Simulation summary

WC gives the (11-20) rhombohedral InHgPSe surface [R3m] (8.4 Å thick layer) an E<sub>vac</sub> − E<sub>VBM</sub> of 5.30 eV.

r2SCAN+D3(BJ) predicts that hexagonal GaInSe<sub>2</sub> [P-6m2] has a lattice parameter a of 3.883 angstrom and a c of 33.03 angstrom.

DFT-r2SCAN gives the (11-20) surface of LiZrSe2 [P-3m1] (11.0 Å film) a specific surface energy of 0.72 J m⁻².

PET-OMAD-S (machine-learned potential) gives the (100) tetragonal PdSrSi<sub>3</sub> surface [I4mm] (4.3 Å thick layer) a specific surface energy of 0.93 J m⁻².

HSE06+D3(BJ) predicts that ZrPt4S5Se5 [Cm] has an electron effective mass m* of 0.46 m₀.

DFT-PBEsol predicts that tetragonal Zn<sub>4</sub>Au<sub>3</sub>MgBa<sub>2</sub> [P-4m2] has a lattice parameter a of 4.427 angstrom and a c of 11.37 angstrom.

SCAN predicts that neutral Ga<sub>Pd</sub> in cubic GaPdRhMg [F-43m] (32-atom simulation cell) has a mean density of states in a window of roughly ±0.4 eV centred on E<sub>F</sub> of 0.412 states/eV per atom.

DFT-HSE06 gives a neutral Co-on-Li antisite in LiCoPO4 [C2/c] (42-atom cell) (remark: doubtful) a calculated largest energy gap near the Fermi level of 1.406 eV. Experimentally, undoped LiCoPO4 (Pnma) has an optical gap of 4.6 eV (powder, main absorption edge in diffuse reflectance).

N12 gives tetragonal In<sub>2</sub>CuAgS<sub>4</sub> [I-42m] an atomic volume of 22.3 A^3/atom.

DFT-PBEsol predicts that rhombohedral Al<sub>2</sub>HfSc<sub>4</sub> [R-3m] has an atomic volume of 20.8 A^3/atom.

DFT-PBEsol gives the (001) orthorhombic AlIn<sub>6</sub>Mg<sub>5</sub> surface [Immm] (20.4 Å thick layer) an E<sub>vac</sub> − E<sub>F</sub> of 3.93 eV.

DFT-r2SCAN predicts that neutral Va<sub>Ag</sub> (next to 2 Ag, 3 Al and 7 Zn) in monoclinic Al<sub>2</sub>Zn<sub>4</sub>Ag<sub>3</sub> [C2/m] (36-atom simulation cell) has an average outward movement of the atoms coordinating the defect site of -0.062 angstrom and a maximum host-atom displacement of 0.142 angstrom.

DFT (LDA) predicts that the (10-10) hexagonal InCu<sub>5</sub> surface [P-62m] (4.0 Å thick layer) has an E<sub>vac</sub> − E<sub>F</sub> of 4.52 eV.

DFT-HSE06 predicts that rhombohedral CoLa<sub>2</sub>Ba<sub>2</sub>Te<sub>2</sub>O<sub>12</sub> [R-3] has an atomic volume of 13.8 A^3/atom.

DFT (LDA) gives the (001) monoclinic GaBi<sub>3</sub>O<sub>6</sub> surface [P2<sub>1</sub>/c] (16.2 Å thick layer) (remark: doubtful: the cells may differ in a second way, such as a distortion that only some of them made, so their differences needn't come from the stated change) an electron affinity (EA) of 3.10 eV.

DFT-PBEsol gives tetragonal Pt<sub>3</sub>Ti [I4/mmm] a mean density of states in a window of roughly ±0.2 eV centred on E<sub>F</sub> of 0.608 states/eV per atom and an average v<sub>F</sub> of 3.429 10⁵ m/s.